Simulation summary

PET-OMAD-S (machine-learned potential) predicts that WVSiGe3 [Amm2] (remark: without LO-TO splitting) has a top optical phonon of 315 cm-1.
optPBE-vdW gives ZrRuNiZn [Pmmm] a density of states within about 0.2 eV of the Fermi level of 0.215 states/eV per atom and a mean Fermi velocity of 4.506 10⁵ m/s.
PBEsol predicts that orthorhombic BaSi2 (uniaxial [001] strain of +1.5%) has a volume of 27.9 Å³/atom. In experiments on unstrained BaSi2 (Pnma), the volume is 29.03 Å³/atom (diffraction).
rigid-ion Morse (force field) gives MgZn3Ge2O8 [Cm] (remark: doubtful: the cell and its end members may not have kept one structure) an energy of mixing from Mg2GeO4 and Zn2GeO4 in the Cmc21 structure of 4.748 meV/atom.
PBEsol predicts that CuInS2 [R3m] has an energy of formation of -0.45 eV/atom. In experiments on CuInS2 (I-42d), the formation enthalpy is -222 kJ/mol (give or take 0.034, from 902 to 1,110 K, by Knudsen-cell mass spectrometry).
GFN1-xTB (tight binding) predicts that WSi5C6 [C222] (remark: without LO-TO splitting) has a top optical phonon of 708 cm-1.
r2SCAN gives Au2MgSiTe4 [I-4] a lowest optical phonon at the zone centre (negative if imaginary) of 11.11 cm⁻¹.
vdW-DF2 predicts that Ta2O5 [Cmmm] (at p = 1.5 GPa) has a volume of 14.4 Å³/atom. When Ta2O5 (Pmmm) at ambient pressure is measured, the volume is 12.73 Å³/atom (diffraction).
r2SCAN predicts that Zn6Ta3VO16 [Cm] has a highest zone-centre vibration of the computed cell of 876.0 cm⁻¹ and an energy of mixing from Zn3V2O8 and Zn3Ta2O8 in the Cmce structure of -0.359 meV/atom.
PBEsol predicts that FrScO2 [I-42d] has a density of 5.971 g/cm³, a mean distance to the nearest neighbour of 2.268 Å, a lattice constant a of 6.163 Å, a lattice constant c of 8.785 Å and a mean distance from the Sc site to its 4 nearest neighbours of 1.974 Å.
TASK predicts that AgAlSiTe4 [I-4] has a mean electron mass of 0.54 m_e.
r2SCAN predicts that face-centered cubic Pd (-1.5% (111) biaxial strain) has a lattice constant a of 3.891 Å, a density of 12.01 g/cm³, a mean distance to the nearest neighbour of 2.722 Å, a shortest distance from Pd to its first shell of neighbours of 2.722 Å, a longest distance from Pd to its first shell of neighbours of 2.780 Å and a strain normal to the (111) plane of 1.638 %. When unstrained Pd (Fm-3m) is measured, the density is 12.02 g/cm³ (at STP). When unstrained Pd (fcc, Fm-3m) is measured, a = 3.89 Å.
SG4 predicts that CaPtIn2 [Cmcm] has a density of states within about 0.4 eV of the Fermi level of 0.403 states/eV per atom.
HSE06 gives α-SrSiO3 [C2/c] (+2.4% (001) biaxial strain) a calculated smallest direct gap of 6.370 eV.
HSE06 gives In3NP2 [C222] a calculated band gap of 0.24 eV.
rigid-ion Morse (force field) gives Sr2MnO3 [Immm] (uniaxial [010] strain of +1%) (remark: doubtful: it relaxed to a cell whose proportions differ from the given one's by over 8%) a volume of 15.7 Å³/atom.